According to HSE06, SrLaAg2Sn2 (space group P-3m1) has a volume of 27.9 Å³/atom.
At the optB86b-vdW level, Ru2RhAl (space group P2/m) shows a volume of 13.7 Å³/atom.
At the PBEsol level, Ga5P4Sb (space group R3m) shows a volume of 21.7 Å³/atom.
According to optB88-vdW, Ag2Zn (space group I4/mmm) (-1.2% (100) biaxial strain) has a volume of 17.0 Å³/atom.
At the GFN1-xTB (tight binding) level, NbRh7 (space group Fm-3m) shows a volume of 14.0 Å³/atom.
According to r2SCAN, SnPtTe4 (space group Imma) has a volume of 31.9 Å³/atom.
According to PBEsol, Ba2OsBiO6 (space group R-3) (-0.75% uniaxial strain along [1-100]) (remark: not the ground state; doubtful: the cells may differ in a second way, such as a distortion that only some of them made, so their differences needn't come from the stated change) has a volume of 15.2 Å³/atom.
According to vdW-DF3-opt1, MgYAlSi2 (space group P3m1) has a volume of 21.0 Å³/atom.
At the LDA level, CaMgIn (space group P4/nmm) shows a volume of 25.9 Å³/atom.
According to r2SCAN, SrCu2Ga3 (space group P6/mmm) has a volume of 17.5 Å³/atom.
According to HSE06, Rb2CrF5 (space group P4/mmm) (+1.5% biaxial strain in the (001) plane) has a volume of 19.9 Å³/atom. Experimentally, unstrained Rb2CrF5 (Pnma) has a volume of 16.11 Å³/atom (diffraction).
At the HSE06 level, MgAs2O6 (space group C2/m) shows a volume of 12.6 Å³/atom.
At the r2SCAN level, BaCu2AlS4 (space group I-42m) shows a volume of 21.0 Å³/atom.
According to PET-OMat-S (machine-learned potential), In2Ga2As3Sb (space group P3m1) (-0.5% biaxial strain in the (0001) plane) has a volume of 28.2 Å³/atom.
According to LDA, PtIn4 (space group Pm-3m) has a volume of 27.0 Å³/atom.
At the LDA level, CaClI (space group P3m1) shows a volume of 30.9 Å³/atom.
At the r2SCAN+rVV10+SOC level, PbSnS2 (space group Amm2) shows a volume of 24.8 Å³/atom.
According to rigid-ion Morse (force field), MgZnO2 (space group P-3m1) has a volume of 9.3 Å³/atom.
At the r2SCAN+D3(BJ) level, BiIn2SbTe6 (space group Pm) (+1.5% (001) biaxial strain) shows a volume of 33.1 Å³/atom.
According to HSE06, AgInSe2 (space group R-3m) (-0.75% (11-20) biaxial strain) has a volume of 22.5 Å³/atom. Experiment gives unstrained AgInSe2 (I-42d) a volume of 27.27 Å³/atom (diffraction).
According to r2SCAN+D3(BJ)+SOC, Hf2SnS6 (space group P-3m1) (1 GPa) has a volume of 21.9 Å³/atom.
At the HSE06 level, AuIrSe2 (space group R-3m) shows a volume of 22.3 Å³/atom.
According to HSE06, Ti6AlIn2N3 (space group C2/m) has a volume of 13.8 Å³/atom.
At the r2SCAN+D3(BJ) level, Hg3Bi2I2 (space group P-1) shows a volume of 38.0 Å³/atom.
According to r2SCAN, WPt2 (space group I4/mmm) has a volume of 15.5 Å³/atom.
According to r2SCAN+rVV10, Ag8SF6 (space group R-3) (+0.5% biaxial strain in the (10-10) plane) has a volume of 15.6 Å³/atom.
At the optB88-vdW level, CuZn2GaTe4 (space group I-42m) (-0.8% (100) biaxial strain) shows a volume of 28.6 Å³/atom.
According to rev-vdW-DF2, kotulskite (PdTe) has a volume of 22.4 Å³/atom. When it is measured, the volume is 21.17 Å³/atom (diffraction).
According to MACE-MPA-0 (machine-learned potential), ZnV2O6 (space group Amm2) (at 8 GPa) has a volume of 14.1 Å³/atom. When ZnV2O6 (C2) at ambient pressure is measured, the volume is 11.07 Å³/atom (diffraction).
At the LAK level, LiScSe2 (space group R-3m) shows a volume of 21.4 Å³/atom.
According to PET-OMat-S (machine-learned potential), Gd3Pd2Rh4In3 (space group Imm2) has a volume of 19.2 Å³/atom.
At the r2SCAN+rVV10 level, CaCuRuGe2 (space group I-4m2) shows a volume of 17.4 Å³/atom.